Ni5InTe (space group P4/mmm); optB86b-vdW; volume: 14.1 Å³/atom
BaMgAsBr (space group P4/nmm); r2SCAN; volume: 29.5 Å³/atom
HfTi<sub>2</sub>N<sub>2</sub> (space group Immm), external pressure of 5 GPa; PBEsol; volume: 11.8 Å³/atom
Na<sub>5</sub>BiF<sub>8</sub> (space group C2/m); PBEsol (remark: doubtful: it relaxed to a cell whose proportions differ from the given one's by over 8%); volume: 15.9 Å³/atom
zinc-blende Sn<sub>0.5</sub>Si<sub>0.5</sub>; r2SCAN; volume: 27.2 Å³/atom
CsLiMgS<sub>2</sub> (space group C2/m); PBEsol; volume: 24.4 Å³/atom
SiO<sub>2</sub> (space group P-3m1); rVV10; volume: 9.7 Å³/atom; vs experiment: SiO2 (P3121): volume 12.62 Å³/atom (diffraction)
TaN (space group P-62m); r2SCAN; volume: 11.4 Å³/atom; vs experiment: volume 11.34 Å³/atom (diffraction)
Mg4IrCu (space group I422), at 2.5 GPa; PET-OMAD-S (machine-learned potential); volume: 17.2 Å³/atom
Ga<sub>2</sub>SSe<sub>2</sub> (space group Imm2); vdW-DF3-opt1; volume: 23.4 Å³/atom
V<sub>3</sub>Fe (space group Pm-3n); PET-OMat-S (machine-learned potential); volume: 12.5 Å³/atom
InAl<sub>2</sub>As<sub>2</sub>Sb (space group Pm); PBEsol; volume: 26.3 Å³/atom
Ni<sub>2</sub>AuSn (space group Fm-3m); BEEF-vdW; volume: 15.2 Å³/atom
Ti2Ag (space group I4/mmm); vdW-DF-cx; volume: 16.7 Å³/atom
LiGa<sub>3</sub>As<sub>2</sub>Te<sub>2</sub> (space group P-4m2); SCAN+rVV10; volume: 25.6 Å³/atom
MgNb<sub>2</sub>Rh<sub>3</sub> (space group P4/mmm); PET-OMat-S (machine-learned potential); volume: 15.8 Å³/atom
SnSTe (space group I212121), -3% uniaxial strain along [100]; r2SCAN+D3(BJ)+SOC; volume: 33.2 Å³/atom
RuCd<sub>2</sub> (space group I4/mcm); GAM; volume: 20.3 Å³/atom
GaAl<sub>2</sub>N<sub>3</sub> (space group P4/nmm), external pressure of 10 GPa; PBEsol; volume: 8.4 Å³/atom
TiCdGa<sub>2</sub> (space group P4/mmm); LDA; volume: 15.8 Å³/atom
ordered AlP<sub>0.125</sub>As<sub>0.375</sub>Sb<sub>0.5</sub> (space group R3m); PET-MAD-S 1.6 (machine-learned potential); volume: 25.8 Å³/atom
1T-PtTe<sub>2</sub>; HSE12+SOC; volume: 25.8 Å³/atom; vs experiment: volume 24.43 Å³/atom (diffraction)
In2Al3N5 (space group R-3m); PBEsol; volume: 10.0 Å³/atom
Ag2O3 (space group Fdd2); PET-OMAD-S (machine-learned potential); volume: 12.3 Å³/atom; vs experiment: volume 12.36 Å³/atom (diffraction)
Mo<sub>7</sub>Ir (space group I4/mmm); HSE06; volume: 15.2 Å³/atom
HfPbSe3Te (space group P3m1), +1.6% biaxial strain in the (0001) plane; SCAN+rVV10; volume: 28.4 Å³/atom
ordered In<sub>0.75</sub>Ga<sub>0.25</sub>P<sub>0.25</sub>As<sub>0.75</sub> (space group Amm2); HSE06; volume: 26.4 Å³/atom
NaCuHgSnSe<sub>4</sub> (space group I-4); PBEsol; volume: 26.9 Å³/atom
Sc<sub>4</sub>AsTe<sub>3</sub> (space group Cmmm); PBEsol; volume: 23.4 Å³/atom
SrVP<sub>2</sub>O<sub>8</sub> (space group C2/m); PBEsol; volume: 12.6 Å³/atom
VSb<sub>2</sub> (space group I4/mcm); SG4; volume: 19.4 Å³/atom; vs experiment: volume 20.18 Å³/atom (293 K, diffraction)
KLaO<sub>2</sub> (space group P6<sub>3</sub>/mmc); MACE-MPA-0 (machine-learned potential); volume: 19.2 Å³/atom; vs experiment: KLaO2 (R-3m): volume 18.49 Å³/atom (diffraction)